Task: estimate the r2SCAN+rVV10 result for the ordered NaIn0.5Ga0.5Ge2N4(102) surface (P-4, #81).
Answer: semilocal electron affinity 3.92 eV and semilocal ionisation energy 5.71 eV

Q: What does r2SCAN meta-GGA give for the PtAlSi(201) surface (P4_2/mmc, #131)?
A: The surface energy is 1.44 J/m².

Task: estimate the r2SCAN meta-GGA result for PbZr2TiO8 (I-42m).
Answer: calculated band gap 1.58 eV

Q: What does RPBE give for the NbPt3(001) surface (Pmmn, #59)?
A: The adsorption energy of H by RPBE is -0.35 eV.

Q: What does r2SCAN meta-GGA give for the Zr3Ni3Sb4(110) surface (I-43d, #220) (remark: on (110), with the saddle 0.45 eV below the gas)?
A: The barrier to splitting gaseous NH3 in r2SCAN is 0.00 eV.

Task: estimate the DD-RSH-CAM with spin-orbit coupling result for GeSe2 (P2_1/c, #14).
Answer: calculated excess of the least direct gap over the band gap by DD-RSH-CAM 0.43 eV

Q: What does r2SCAN meta-GGA give for KAu3Hf2O6 (C2/m, #12)?
A: The volume is 15.7 Å³ per atom.

Q: What does r2SCAN+D4 give for the Ge8AsTe(010) surface (Cmc2_1, #36)?
A: The surface energy is 0.98 J/m².

Task: estimate the r2SCAN+U result for Co15V(TeO3)8F16 (P1, #1).
Answer: shear modulus 43 GPa and Young's modulus 111 GPa

Task: estimate the r2SCAN meta-GGA result for the (010) surface of Na4Ag4GaAl7O16 (P1).
Answer: surface energy 1.34 J/m²

Measurements on Cs2TlBr5 (Pnma) find a volume of 37.94 Å³/atom (diffraction).
Q: What does r2SCAN+rVV10 give for Cs2TlBr5 (Pnma)?
A: The volume is 37.4 Å³ per atom.

Task: estimate the r2SCAN+rVV10 result for ZrSiBi (I4/mmm, #139).
Answer: calculated band gap 0.00 eV

Task: estimate the r2SCAN+U result for CaMn2O4 (Fddd, #70).
Answer: calculated band gap 2.14 eV

Q: What does r2SCAN meta-GGA give for the ScCu4Au(211) surface (F-43m, #216)?
A: The surface energy is 1.70 J/m².

Task: estimate the r2SCAN meta-GGA result for ZrIn3 (I4/mmm).
Answer: volume 22.4 Å³ per atom

Q: What does r2SCAN meta-GGA give for TaGeSb (P4/nmm, #129)?
A: The net moment is 0.00 μB per atom.

Q: What does r2SCAN+U+rVV10 give for CoPO2Cl3 (P2_1/c, #14)?
A: The net moment is 0.00 μB per atom.

Q: What does the study of adsorption in HSE06 (starting from r2SCAN's structures) give for the (100) surface of NaBaAgSiO4 (I-4) (slab: large)?
A: The adsorption energy of CO by HSE06 is -0.62 eV.

Task: estimate the r2SCAN meta-GGA result for Hf6O11F2 (P-1).
Answer: net moment 0.00 μB per atom

Task: estimate the DFT-LDA result for MgGe(BO3)2 (R-3, #148) (compare: mixture).
Answer: volume in LDA 8.45 Å³ per atom and formation energy in LDA -2.620 eV per atom

Task: estimate the r2SCAN+rVV10 result for ScHfBi2 (P-3m1, #164).
Answer: volume 26.7 Å³ per atom

Task: estimate the r2SCAN meta-GGA result for Ti2Fe2NiSi (Cmcm, #63).
Answer: volume 12.7 Å³ per atom

Task: estimate the r2SCAN meta-GGA result for the Li3CaYSiN4(221) surface (C2/m, #12).
Answer: ionization potential 3.22 eV

Task: estimate the r2SCAN meta-GGA result for Y10Pt5Sb (P4/nbm) (remark: the magnetic order is undecided).
Answer: largest atomic moment 0.06 μB, magnetisation 0.03 T and size of the spin polarisation at Fermi level 1 %

Q: What does r2SCAN+rVV10 give for La2SnO (P4/nmm, #129)?
A: The net moment is 0.00 μB per atom.

Q: What does a search for surface states (r2SCAN) give for Mg3AsP (P3m1) (remark: a learned potential puts a cut that couldn't be used 0.26 J/m² lower)?
A: The calculated part of the gap that surface states fill is 0.31 eV, the calculated reach of filled surface states into the gap is 0.00 eV and the calculated reach of empty surface states into the gap is 0.31 eV.

Task: estimate the RPBE against the same mixture relaxed again result for Hf5Ti2N8 (Immm, #71) (compare: mixture).
Answer: energy in RPBE above the mixture of its competing phases 20 meV per atom

Q: What does r2SCAN meta-GGA give for K2OsF6 (P-3m1, #164)?
A: The volume is 14.7 Å³ per atom.

Q: What does RPBE give for Ni2Ga3 (P-3m1)?
A: The adsorption energy of H by RPBE is -0.01 eV and the adsorption energy of OH by RPBE is 0.06 eV.

Q: What does r2SCAN meta-GGA give for Mn5As4 (P-43m, #215)?
A: The net moment is 1.44 μB per atom.

As measured, BN (F-43m) has a density of 3.487 g/cm³ (c-BN, 298 K). As measured, BN (hexagonal layered, P63/mmc) has a smallest direct gap of 6.36 eV (film, 300 K, photocurrent excitation spectroscopy).
Q: What does HSE06 hybrid DFT give for cubic BN?
A: The calculated least direct gap is 10.65 eV and the density is 3.54 g/cm³.

Q: What does vdW-DF-cx give for HfSiTe (P4/nmm, #129)?
A: The energy of formation is -0.76 eV per atom.